First-principles data

## BaBiSe$_{2}$F (P4/nmm, #129), +1.5% uniaxial strain along [110], other dimensions held
DFT (r2SCAN) results
calculated direct band gap: 0.915 eV

## Sn2TiO4 (P42/mbc), +4.5% biaxial strain in the (001) plane
PBE0 results
calculated direct band gap: 2.983 eV
experiment: unstrained Sn2TiO4 (P42/mbc): band gap 1.5 eV (powder, surface photovoltage spectroscopy)

## gallium aluminum phosphide (Ga$_{5}$Al$_{3}$P$_{8}$) (Amm2, #38)
DD-PBE0 results
calculated direct band gap: 2.154 eV

## C$_{10}$H$_{10}$O$_{2}$S$_{2}$ (C2/c, #15), +0.75% biaxial strain in the (010) plane
DD-r²SCANH results
calculated direct band gap: 6.447 eV

## Cd$_{4}$ZnSeTe$_{4}$ (Cm, #8)
revM06 results
calculated direct band gap: 2.909 eV

## C$_{2}$Br$_{6}$Zn (P2$_{1}$/c, #14), at 2 GPa
r²SCAN+D3(BJ) results
calculated direct band gap: 2.602 eV

## C24H12F6 (P-1)
vdW-DF-C09 results
calculated direct band gap: 1.731 eV

## Na$_{6}$AsPS$_{8}$ (Pm, #6), +1% uniaxial strain along [001]
PBE0 results
calculated direct band gap: 4.161 eV

## NaC$_{9}$H$_{7}$O$_{7}$ (P$\bar{1}$, #2), -1.5% uniaxial strain along [001]
hybrid DFT (HSE06) results
calculated direct band gap: 4.489 eV

## indium vanadium oxide (In$_{3}$VO$_{7}$) (R3m, #160), +2% biaxial strain in the (0001) plane, other dimensions held
hybrid DFT (HSE06) results
calculated direct band gap: 4.128 eV
ΔE vs. the undeformed cell: 6.967 meV per atom
average in-plane stress (σ$_{xx}$ + σ$_{yy}$)/2 (tensile > 0): 4.107 GPa

## Cd2Mg4S5Se (P3m1), +1.5% shear strain between [11-20] and [0001]
hybrid DFT (HSE06) results
calculated direct band gap: 2.283 eV
hole eff. mass (directional harmonic avg.): 0.499 m0
ΔE vs. the undeformed cell: 0.295 meV per atom
stress in shear: 0.257 GPa

## Sr$_{2}$Ca$_{2}$P$_{2}$Se (I4/mmm, #139), at 1 GPa
PBEsol0 results
calculated direct band gap: 1.795 eV

## RbLi3Ta4O12 (Im-3)
DFT (r2SCAN) results
calculated direct band gap: 3.493 eV

## chalcopyrite copper gallium diselenide (I$\bar{4}$2d, #122), +0.8% biaxial strain in the (110) plane
DFT (r2SCAN) results
calculated direct band gap: 0.518 eV
experiment: unstrained CuGaSe2 (chalcopyrite, I-42d): band gap 1.66 eV

## C$_{7}$H$_{4}$Cl$_{2}$O (P2$_{1}$, #4), +3% biaxial strain in the (001) plane
HISS results
calculated direct band gap: 4.325 eV

## GaAl$_{3}$P$_{3}$Bi (R3m, #160)
hybrid DFT (HSE06) results
calculated direct band gap: 0.788 eV
hole eff. mass (directional harmonic avg.): 0.273 m0
modulus of rigidity (Hill average): 43.63 GPa
Young's modulus (Voigt–Reuss–Hill average): 109.6 GPa
second-order elastic constant C$_{11}$: 139.8 GPa
second-order elastic constant C$_{12}$: 45.59 GPa

## scandium(III) sulfide (Sc$_{2}$S$_{3}$) (Fddd, #70), at 1.5 GPa
TASK results
calculated direct band gap: 1.917 eV
experiment: Sc2S3 (Fddd) at ambient pressure: band gap 2.8 eV

## wurtzite-stannite Cu2HgGeS4 (Pmn21), +2.25% biaxial strain in the (010) plane
DFT-PBEsol results
calculated direct band gap: 0.201 eV
experiment: unstrained Cu2HgGeS4 (high-temperature orthorhombic, Pmn21): band gap 1.6 eV

## Zn$_{7}$Se$_{5}$Te$_{2}$ (R3m, #160)
hybrid DFT (HSE06) results
calculated direct band gap: 1.510 eV

## BaSr$_{2}$AlO$_{4}$F (I4/mcm, #140), -2.4% biaxial strain in the (110) plane
hybrid DFT (HSE06) results
calculated direct band gap: 6.206 eV
hole eff. mass (directional harmonic avg.): 1.691 m0
ΔE vs. the undeformed cell: 11.42 meV per atom
average in-plane stress (σ$_{xx}$ + σ$_{yy}$)/2 (tensile > 0): -5.339 GPa

## yttrium carbide (Y$_{4}$C$_{3}$) (I$\bar{4}$3d, #220), at 1.5 GPa
hybrid DFT (HSE06) results
calculated direct band gap: 1.089 eV
median energy of optical transitions: 3.523 eV

## K2S3 (Cmc21), +1.6% uniaxial strain along [100]
HSE12 results
calculated direct band gap: 2.819 eV

## GeSi$_{3}$ (Pmmn, #59)
TASK results
calculated direct band gap: 1.196 eV

## Ag$_{4}$InGaB$_{2}$S$_{8}$ (C2, #5)
HSE03 results
calculated direct band gap: 2.425 eV

## carbon diselenide (CSe$_{2}$) (P4$_{2}$/mnm, #136)
TASK results
calculated direct band gap: 3.305 eV

## molybdenum tungsten oxide (MoWO$_{6}$) (P4mm, #99), -2% biaxial strain in the (001) plane
DFT (r2SCAN) results
calculated direct band gap: 0.448 eV

## strontium copper titanium sulfide (SrCu$_{2}$TiS$_{4}$) (I222, #23), at 3 GPa
TASK results
calculated direct band gap: 0.374 eV

## germanium carbide (GeC) (P6$_{3}$/mmc, #194), -3.6% uniaxial strain along [0001], other dimensions held
HSEsol results
calculated direct band gap: 0.892 eV

## hexagonal Y3CuSnSe7 (P6_3, No. 173)
CAM-B3LYP results
calculated direct band gap: 4.852 eV

## Ba$_{2}$AgSbO$_{6}$ (I4/m, #87), +2.4% uniaxial strain along [001]
hybrid DFT (HSE06) results
calculated direct band gap: 2.295 eV
ΔE vs. the undeformed cell: 2.186 meV per atom
stress along the uniaxial loading direction (positive for tension): 1.975 GPa

## Sb2Se3 (P-3m1)
r²SCAN0 results
calculated direct band gap: 1.096 eV
experiment: Sb2Se3 (orthorhombic, Pnma): smallest direct gap 1.17 eV (298 K)

## lithium metasilicate (Li$_{2}$SiO$_{3}$) (Cmc2$_{1}$, #36)
mBJ results
calculated direct band gap: 8.025 eV